Q: What does LDA give for MgMnRh2 [Fm-3m, no. 225] (remark: not the ground state)?
A: The calculated band gap is 0.00 eV.

Q: What does TM give for Ti3VCrN5 [R3m, no. 160]?
A: The calculated band gap is 0.00 eV.

Q: What does rVV10 give for NbTa4PtAl2 [Pm, no. 6]?
A: The calculated band gap is 0.00 eV.

Q: What does PBEsol+D3 give for C24H18N6 [P-1, no. 2] (under an applied pressure of 1 GPa)?
A: The calculated band gap is 0.17 eV.

Q: What does optB88-vdW give for SrNiO2 [P4/mmm, no. 123]?
A: The calculated band gap is 0.00 eV.

Q: What does r²SCAN give for GaAs [P63/mmc, no. 194] (in the AlAs lattice)?
A: The calculated band gap is 0.00 eV.
Experimentally, unstrained GaAs (F-43m) has a band gap of 1.35 eV (direct).

Q: What does HLE17 give for HgBr [I4/mmm, no. 139]?
A: The calculated band gap is 2.48 eV.

Task: estimate the HSE result for CdPb4Se5 [I4/mmm, no. 139] ((110) biaxial strain, ε_∥ = +2%, ε_⊥ = 0).
Answer: calculated band gap 0.97 eV

Task: estimate the TM result for Al4N2AsSb [Pmm2, no. 25].
Answer: calculated band gap 0.00 eV

Task: estimate the GGA-PBEsol result for Mg2Al2MnS6 [C2/m, no. 12].
Answer: calculated band gap 0.54 eV

Q: What does LDA give for Ga5P3Se3 [Pmm2, no. 25]?
A: The calculated band gap is 0.57 eV.

Q: What does HSE give for Hf2IrGa3 [R-3m, no. 166]?
A: The calculated band gap is 0.00 eV.

Task: estimate the LDA result for L12 PtNi3 [Pm-3m] (spins ferromagnetic).
Answer: calculated band gap 0.00 eV

Task: estimate the HSE result for TmAgTe2 [R-3m].
Answer: calculated band gap 0.00 eV

Q: What does GGA-PBEsol give for Ag9Al5Zn [R3, no. 146]?
A: The calculated band gap is 0.00 eV.

Q: What does CAM-B3LYP give for Sn3PbO8 [Pm] (+2% biaxial strain in the (001) plane)?
A: The calculated band gap is 4.47 eV.

Task: estimate the TASK result for C4S6 [P21/c] (-3% biaxial strain in the (010) plane, other dimensions held).
Answer: calculated band gap 2.20 eV

Q: What does r²SCAN give for WTeO6 [P6/mmm, no. 191] ((11-20) in-plane biaxial strain of +1.2%)?
A: The calculated band gap is 0.47 eV.

Task: estimate the r2SCAN+D3(BJ) result for ordered Sc3Mg0.5Zn0.5O [Fm-3m, no. 225] ((110) in-plane biaxial strain of +0.8%).
Answer: calculated band gap 0.00 eV

Q: What does GGA-PBEsol give for MoAs [Cmcm, no. 63]?
A: The calculated band gap is 0.00 eV.

Q: What does HSE give for ordered In0.75Ga0.25As [I4/mmm, no. 139] (under an applied pressure of 1.5 GPa)?
A: The calculated band gap is 0.00 eV.
Experiment gives In0.75Ga0.25As (alloy, F-43m) at ambient pressure a band gap of 0.57 eV (12 K, band-to-band photoluminescence peak).

Q: What does rev-vdW-DF2 give for WV2S2Se4 [P3m1, no. 156] (shear strain of +4.5% between the [11-20] and [1-100] directions)?
A: The calculated band gap is 0.00 eV.

Task: estimate the r²SCAN result for VPdPt [Fmm2].
Answer: calculated band gap 0.00 eV

Q: What does HSE give for PuPb [Cmmm, no. 65]?
A: The calculated band gap is 0.00 eV.